Simulation summary

- Li2ZnGe in F-43m, cubic: B3LYP calculated energy gap 0.84 eV
- CsGdHgSe3 in Cmcm, orthorhombic: PBE+D3 calculated energy gap 1.37 eV; vs lab value: band gap 2.54 eV (orthorhombic, single crystal, (010) face)
- AuTeI in P21/c, on the r2SCAN+rVV10 structure: DD-r2SCANH with spin-orbit coupling calculated energy gap 1.21 eV; vs lab value: optical gap 0.9 eV (approximate value, spectral reflectance)
- layered monoclinic germanium(IV) sulfide, using the r2SCAN-rVV10 relaxed structure: an optimally tuned hybrid with spin-orbit coupling calculated energy gap 4.27 eV; vs lab value: GeS2 (amorphous): optical gap 3.15 eV
- triclinic ruthenium tetraphosphide, at the r²SCAN equilibrium geometry: hybrid DFT (HSE06) calculated energy gap 1.93 eV; vs lab value: band gap 0.64 eV (h, triclinic, powder, 400 to 550 K, thermal gap, twice the resistivity activation energy, resistivity vs temperature)
- Ba2B6O9(OH)4 in P21, on the r2SCAN structure: PBE0 calculated energy gap 7.99 eV
- Ba3Zr2S7 in P4_2/mnm, tetragonal, using the r2SCAN-rVV10 relaxed structure: hybrid DFT (HSE06) calculated energy gap 1.58 eV; vs lab value: band gap 1.28 eV (single crystal, 295 K, photoluminescence peak)
- Ba2ZnV2O8 in P21/c, on the r2SCAN structure: TASK calculated energy gap 4.28 eV